Experimentally, unstrained Mg2SiO4 (forsterite, Pnma) has an optical gap of 7.5 eV (single crystal, onset of absorption, possibly excitonic, band gap may be higher, optical transmission).
Task: estimate the DFT-HSE06 result for trigonal magnesium orthosilicate (Mg2SiO4) (space group P-3m1) (+1.5% equibiaxial strain in (0001), other strain components zero).
Answer: theoretical VBM–CBM gap 6.47 eV

Task: estimate the HSE12s result for Ti2Mo2C3N (space group Cmmm).
Answer: theoretical VBM–CBM gap 0.00 eV

Task: estimate the DFT-HSE06 result for monoclinic NaSbSe3 (space group C2/m).
Answer: theoretical VBM–CBM gap 1.83 eV

Task: estimate the DFT-r2SCAN result for tetragonal ordered Mg0.5Cd0.25Zn0.25Se (space group I-42m) (using the Mg2CdZnS4 cell parameters).
Answer: theoretical VBM–CBM gap 2.77 eV

Q: What does HSE06+D3(BJ) give for trigonal TiRe3S5Te3 (space group P3m1)?
A: The theoretical VBM–CBM gap is 0.00 eV.

When Cr3Ge (Pm-3n) is measured, the band gap is 0 eV (A15, a metal, no gap).
Q: What does DFT-r2SCAN give for A15 Cr3Ge?
A: The theoretical VBM–CBM gap is 0.00 eV.

Measurements on unstrained Si (4-layer polytype, P63/mmc) find a band gap of 1.2 eV (optical transmission).
Task: estimate the HSE12 result for hexagonal diamond Si (space group P63/mmc) (+1% uniaxial strain along [0001]).
Answer: theoretical VBM–CBM gap 1.28 eV

Q: What does DFT-HSE06 give for KAuH2 (space group R-3m)?
A: The theoretical VBM–CBM gap is 4.11 eV.

Q: What does DFT-r2SCAN give for monoclinic ordered PtGeTe0.5S0.5 (space group P21)?
A: The theoretical VBM–CBM gap is 0.32 eV.

Q: What does DFT-HSE06 give for tetragonal Mg4Sb2O (space group I4/mmm) (using the Mg4Bi2O cell parameters)?
A: The theoretical VBM–CBM gap is 0.56 eV.

Q: What does HSE12 give for monoclinic BeZn2CdSeTe3 (space group Pm)?
A: The theoretical VBM–CBM gap is 2.06 eV.

Q: What does AM05 give for orthorhombic ordered Hf0.25Zr0.75VSn (space group Amm2)?
A: The theoretical VBM–CBM gap is 0.00 eV.

Task: estimate the DFT-HSE06 result for triclinic ScZn2SbSO5 (space group P1).
Answer: theoretical VBM–CBM gap 3.00 eV

Task: estimate the rev-vdW-DF2 result for tetragonal Hf2MoPt (space group P4/mmm).
Answer: theoretical VBM–CBM gap 0.00 eV

Task: estimate the HISS result for orthorhombic ordered In0.2Ga0.2Al0.6P (space group Imm2) (+1% equibiaxial strain in (001), other strain components zero).
Answer: theoretical VBM–CBM gap 2.60 eV

Task: estimate the DD-PBE0 result for orthorhombic ordered Ga0.5Al0.5N (space group Pmn21).
Answer: theoretical VBM–CBM gap 4.67 eV

When unstrained Cu2GeSe3 (Imm2) is measured, the band gap is 0.78 eV.
Q: What does HSE12s give for orthorhombic Cu2GeSe3 (space group Imm2) (-0.5% biaxial strain in the (010) plane) (remark: doubtful)?
A: The theoretical VBM–CBM gap is 0.33 eV.

Task: estimate the DD-RSH-CAM result for orthorhombic MgCd2Zn3S6 (space group Pmm2).
Answer: theoretical VBM–CBM gap 3.50 eV

Task: estimate the DFT-HSE06 result for tetragonal ordered Mg0.2Zn0.8 (space group I4/m).
Answer: theoretical VBM–CBM gap 0.00 eV

Q: What does HSE03 give for trigonal GaAlNP (space group P3m1) (+4.5% uniaxial strain parallel to [0001])?
A: The theoretical VBM–CBM gap is 0.00 eV.

Q: What does DFT (LDA) give for tetragonal Al6As5Sb (space group P-4m2)?
A: The theoretical VBM–CBM gap is 0.99 eV.

Experimentally, unstrained LiO (P63/mmc) has an optical gap of 3.0 eV (powder, 295 K, UV/Vis diffuse reflectance).
Task: estimate the DFT-r2SCAN result for tetragonal lithium peroxide (LiO) (space group P42/mnm) (-0.8% uniaxial strain parallel to [100]).
Answer: theoretical VBM–CBM gap 3.85 eV

Task: estimate the HISS result for orthorhombic La2PdPtIn2Ga4 (space group C222).
Answer: theoretical VBM–CBM gap 0.00 eV

Task: estimate the HISS result for monoclinic VNb2N3 (space group Cm) (using the TaNb2N3 cell parameters).
Answer: theoretical VBM–CBM gap 0.00 eV